First-principles data

Compound	Space group	System	Method	Remark	Result	measured
cubic Laves phase NdPt2	-	-	r2SCAN	-	lattice constant a 7.757 angstrom	a = 7.694 Å (C15 Cu2Mg type)
Cs2AgInCl6 double perovskite	Fm-3m	-	revTPSS	-	E_form -1.42 eV/atom	-
BaCuSeF	P4/nmm	on the r2SCAN structure	PBE0	-	computed minimum vertical gap between the valence and conduction bands 3.24 eV	band gap 3.0 eV (optical measurement)
thallium gallium telluride	I4/mcm	-	PBE0	-	ΘD 146 K	Debye temperature 155 K (TlSe type)
As1 Br1 Hg3 S4	P6_3mc	-	BLYP	it relaxed far from the starting structure	lattice constant a 7.724 angstrom; c 19.701 angstrom	a = 7.437, c = 9.347 Å (single crystal, 293 K, single-crystal X-ray diffraction)
K2Sn2S5	C2/c	-	vdW-DF-cx	-	atomic volume 26.2 Å^3/atom	-
Cd1 Cs1 Dy1 Se3	Cmcm	-	SCAN	-	E_form -1.55 eV/atom	-
barium zinc pyrophosphate	P-1	-	RPBE	-	lattice constant a 5.548 angstrom; lattice parameter b 8.015 angstrom; c 7.771 angstrom; α 102.44 °; beta 97.00 °; interaxial angle gamma 93.28 °	-
AuCd-type MoPt	-	-	r²SCAN+D3	-	E_form -0.36 eV/atom	-
EuIr2Si2	I4/mmm	-	PBE+D3	-	spin moment per Eu atom 6.58 Bohr magnetons	-
tetragonal dimolybdenum nitride	-	-	PBE0	-	lattice constant a 4.221 angstrom; c 7.889 angstrom	a = 4.21, c = 8.06 Å (tetragonal)
Ba3 Cl1 O10 P3	Pca2_1	-	MS2	-	E_form -2.80 eV/atom	-